Crystal	Symmetry	Case	Method	Remark	Magnetic moment per atom [μ_B/atom]	lab value
Ca1 Co1 O6 Si2	C2/c, No. 15	-	PBE+U	-	0.30	-
Fe2 Pd1	P-6m2, No. 187	-	r²SCAN	-	2.11	-
Al1 Fe2 Mn1	I4/mmm, No. 139	-0.75% biaxial strain in the (100) plane	GGA-PBE	-	0.00	unstrained Al1 Fe2 Mn1 (Fm-3m): saturation moment per atom = 0.395 μB (magnetization)
Ga3 Nd1	Pm-3m, No. 221	-0.8% biaxial strain in the (001) plane	WC	-	0.00	-
Cd1 Mn1 Te3 Zn1	Imm2, No. 44	-	AM05	-	0.83	-
bcc cobalt	-	-	GGA-PBEsol	-	1.70	saturation moment per atom = 1.41 μB (bcc)
kagome LuMn6Sn6	P6/mmm	-1% biaxial strain in the (0001) plane	GGA-PBE	-	0.97	-
Ca2 Mn1 O6 Ti1	Fm-3m, No. 225	-	PBEsol+U	not the ground state	0.30	-
Co1 Cu1 Hg2	P4/mmm, No. 123	-	GGA-PBE	-	0.34	-
F6 K1 Rb1 Rh1	F-43m, No. 216	-0.75% uniaxial strain along [001]	GGA-PBE	-	0.11	-
NbReS4	P-6m2	-	rev-vdW-DF2	-	0.00	-
LaRu3Pb2	P6/mmm	at 3 GPa	TPSS	-	0.14	-
Fe1 Mn7 Ni8	Fmmm, No. 69	-	GGA-PBEsol	-	2.14	-
Fe1 Ni1 Pt2	P4/mmm, No. 123	-	r²SCAN	-	1.28	-
Co3 Ge1 Pd1 Si1	Pm, No. 6	-	revPBE	-	0.34	-
titanium(II) sulfide	F-43m, No. 216	-	GGA-PBE	-	0.38	-